Simulation summary

| compound | space group | case | method | remark | result | experiment |
|---|---|---|---|---|---|---|
| Mo1 O1 S1 | P4/nmm, #129 | - | WC | without LO-TO splitting | ω_max(Γ) 714 cm-1 | - |
| Ni4Al3Sn | Im-3m | - | LDA | - | density of electronic states g(E) within roughly 0.2 eV on either side of the Fermi level 0.343 states/eV per atom | - |
| Cu1 O2 Sn1 | P4/nmm, #129 | - | PBE | - | density of electronic states g(E) within roughly 0.2 eV on either side of the Fermi level 0.381 states/eV per atom | - |
| vacancy-ordered double perovskite K2TiCl6 | Fm-3m | +1.6% uniaxial strain along [110] | B3LYP | - | calculated minimum vertical band gap 3.760 eV | - |
| C2 Hf1 N2 Nb3 | P-6m2, #187 | - | MACE-MPA-0 (machine-learned potential) | - | heat of formation -0.91 eV atom⁻¹ | - |
| Co1 Fe1 Ni2 | Pmm2, #25 | under uniaxial strain of +0.5% in the [001] direction | PBE | - | V/N 11.2 A^3/atom | - |
| S6 Sr2 V1 Zr1 | P-3m1, #164 | - | r2SCAN | doubtful: so small a gap may close between the k-points | calculated E_gap 0.03 eV | - |
| Cd2 Hg1 Se1 Te2 | I-4m2, #119 | - | HSE06 | - | calculated minimum vertical band gap 0.814 eV | - |
| Si9 Sn7 | P3m1, #156 | - | r2SCAN | - | V/N 26.3 A^3/atom | - |
| MgZn3O4 | P3m1 | -3.6% biaxial strain in the (11-20) plane, other dimensions held | PBEsol | - | calculated E_gap 1.09 eV | MgZn3O4 (alloy, P63mc): band gap = 3.83 eV (film, optical absorption) |
| CdZnSe2 | P3m1 | - | PET-OMat-S (machine-learned potential) | - | V/N 26.7 A^3/atom | - |
| Cs2 Li2 O4 Si1 | P-1, #2 | -2.4% (100) biaxial strain | PBE | - | ΔE vs. the undeformed cell 5.009 meV atom⁻¹; average in-plane normal stress (+ tensile, − compressive) -1.891 GPa | - |
| t-Se | - | -1.6% (0001) biaxial strain | PBE+D3(BJ) | - | V/N 23.8 A^3/atom | unstrained Se (P3121): volume = 26.10 Å³/atom (diffraction) |
| MnPtNi2 | Pmm2 | - | SevenNet-0 (machine-learned potential) | without LO-TO splitting | ω_max(Γ) 245 cm-1 | - |
| RhGe | Pnma | +1.2% shear strain between [001] and [010] | PBE | - | calculated E_gap 0.00 eV | unstrained RhGe (B31 (MnP type), Pnma): band gap = 0 eV (a metal, no gap) |
| CuAlO2 | P4mm | - | PBE | - | density of electronic states g(E) within roughly 0.2 eV on either side of the Fermi level 0.285 states/eV per atom; Fermi-surface average of v_F 1.677 10⁵ m/s | - |
| Cs2FCl | R-3m | -1.2% biaxial strain in the (0001) plane | PBEsol | - | V/N 32.3 A^3/atom | - |
| As2 Ga2 Sr1 | P21/c, #14 | -3% (001) biaxial strain | PBEsol | doubtful: the k-points may have missed a band edge, or a crossing of bands | directionally averaged hole effective mass (harmonic mean) 0.712 mₑ | - |
| Mo7 W1 | Im-3m, #229 | under uniaxial strain of -2% in the [001] direction | PBEsol | doubtful | density of electronic states g(E) within roughly 0.2 eV on either side of the Fermi level 0.558 states/eV per atom | - |
| Co1 Hf2 Pt3 Si4 | P-4m2, #115 | +1.5% (001) biaxial strain | PBE | - | lattice strain perpendicular to the (001) planes -1.634 % | - |
| Ag3 F8 H4 Li1 | R-3m, #166 | under an applied pressure of 6 GPa | LDA | - | V/N 10.6 A^3/atom | - |
| Ca1 O2 Zn1 | P-4m2, #115 | +0.75% (001) biaxial strain | PBEsol | - | lowest ω_opt(Γ) (< 0 if imaginary) 179.5 cm-1 | - |
| Ag3 Au1 In1 | R3m, #160 | +3% (0001) biaxial strain | PBEsol | - | lattice strain perpendicular to the (0001) planes -2.868 % | - |
| Co1 Mo3 | R-3m, #166 | - | PBE | not the ground state | V/N 14.7 A^3/atom | - |
| Ga1 Mo4 Se8 | F-43m, #216 | +1% (111) biaxial strain | PET-OMat-S (machine-learned potential) | - | V/N 21.2 A^3/atom | unstrained Ga1 Mo4 Se8 (F-43m): volume = 20.17 Å³/atom (diffraction) |
| MnSe2 | Pnma | on the lattice of MnS2 | PBEsol | - | calculated E_gap 0.00 eV | - |
| massicot (PbO) | - | applied [001]–[100] shear of +6.75% | PBE+D3 | - | calculated E_gap 1.89 eV | unstrained PbO (massicot (β), Pbcm): band gap = 2.8 eV (approximate value) |
| Ge2 Pb1 Sn1 | Pmm2, #25 | -2.4% (100) biaxial strain | PBEsol | - | lowest ω_opt(Γ) (< 0 if imaginary) 17.87 cm-1 | - |
| Fe2 Mn1 | P-3m1, #164 | (0001) biaxial strain, ε_∥ = -4.5%, ε_⊥ = 0 | r2SCAN | - | density of electronic states g(E) within roughly 0.2 eV on either side of the Fermi level 1.445 states/eV per atom; Fermi-surface average of v_F 3.242 10⁵ m/s; ΔE vs. the undeformed cell 116.3 meV atom⁻¹; average in-plane normal stress (+ tensile, − compressive) -45.83 GPa | - |
| CuAlCr4S8 | F-43m | - | HSE06 | - | maximum local spin moment 3.083 Bohr magnetons | ordered moment = 2.2 μB (for Cr, 2 K, powder neutron diffraction) |
| Ag1 Al1 Co2 | P-6m2, #187 | - | SCAN | doubtful: it includes the strain energy of another functional's geometry | heat of formation 0.03 eV atom⁻¹ | - |
| Ge1 Si2 | C2/m, #12 | -1.5% (001) biaxial strain | PBEsol | - | unit cell dimension a 19.95 Å; lattice parameter b 3.841 Å; c 6.786 Å; ρ_calc 3.480 g/cm³; mean distance to the closest neighbouring atom 2.353 Å; minimum distance from Ge to its nearest neighbors 2.379 Å | - |